At the r2SCAN+rVV10 level, Ga4Sb2SeSn in I-42m, No. 121 shows a bulk modulus B0 of 53 GPa.
At the HSE06 level, Ca2BiH in P4/nmm shows a calculated bandgap energy of 0.85 eV.
According to r2SCAN+rVV10, La12Co5Ru intermetallic in C2/m, No. 12 has a ΔHf of 0.04 eV atom⁻¹.
According to r2SCAN+U, FeO6SbZr in P312, No. 149 has a bulk modulus B0 of 206 GPa.
According to Boltzmann equation in r2SCAN+rVV10, P2Se6Sn in R3, No. 146 (remark: relaxed again to a c axis 10% shorter than its try's) has a fraction of the phonon thermal conductivity carried by interband tunneling at 300 K (r2SCAN BTE) of 3.01 %, a κL anisotropy (max/min) at 300 K from the r²SCAN phonon BTE of 3.61, a 300 K lattice thermal conductivity (LTC) in the lowest-κ direction from r2SCAN Boltzmann transport calculations of 0.80 W/(m·K), an average relative linewidth ⟨Γ/ω⟩ at 300 K from the r2SCAN phonon Boltzmann equation of 1.53 % and an orientation-averaged phonon thermal conductivity at 300 K from r²SCAN Boltzmann transport calculations of 2.19 W/(m·K).
At the phonons at Γ and the response to a field (r2SCAN+rVV10) level, GeInTe3 in R-3, No. 148 (temperature: 600, bands: hse06, carriers: electrons, doping: 19) shows a static dielectric constant εs (AMSET input) of 17.9 and an effective phonon energy for polar optical scattering of 16 meV.
According to G0W0@r2SCAN (with r2SCAN's spin-orbit coupling added), olivine-type Mg2Se4Si has a calculated minimum direct band gap (G0W0+SOC) of 3.84 eV and a calculated difference between the direct and fundamental band gaps (G0W0+SOC) of 0.00 eV.
At the HSE06 level, indium oxyhydroxide in Pmn2_1, No. 31 shows a calculated smallest direct gap of 3.53 eV. Measurements on it find an optical gap of 3.7 eV (at an unstated temperature, by diffuse reflectance, on a powder).
According to r2SCAN, calcium orthostannate in Pbam, No. 55 has a calculated Kane energy at the minimum direct band gap of 0.00 eV.
According to r2SCAN, rhombohedral lanthanum gallate has a D_calc of 7.23 g/cm³, an energy relative to competing phases of -15 meV per atom and a cohesive energy (E_coh) of 6.02 eV atom⁻¹. In experiments on LaGaO3 (perovskite, Pnma), the density is 7.208 g/cm³ (from unit-cell volume).
At the r2SCAN+rVV10 level, potassium gadolinium sulfide (KGdS2) in R-3m, No. 166 shows a calculated bandgap energy of 2.68 eV. As measured, KGdS2 (R-3m) has an optical gap of 3.76 eV (at room temperature, from photoluminescence excitation spectra, on an Eu-doped single crystal).
According to HSE06, barium chromium selenide (Ba3Cr2Se6) in R-3c, No. 167 has a calculated smallest direct gap of 1.68 eV.
According to linear response in r2SCAN, hafnium zirconium nitride (HfZr2N3) in P-3m1, No. 164 has an e-ph coupling parameter λ from the r²SCAN meta-GGA of 0.86.
According to r2SCAN, LaOSi in P4/nmm, No. 129 has a volume per atom of 20.7 Å³ per atom.
At the r2SCAN+rVV10 level, CePO4 in P6222 shows a volume per atom of 15.8 Å³ per atom. Experimentally, CePO4 (P21/c) has a volume of 12.48 Å³/atom (diffraction).
At the r2SCAN level, calcium zinc phosphide (CaZn2P2) in P-3m1, No. 164 shows a band gap temperature coefficient near 300 K at fixed lattice (r2SCAN phonons) of -0.181 meV/K.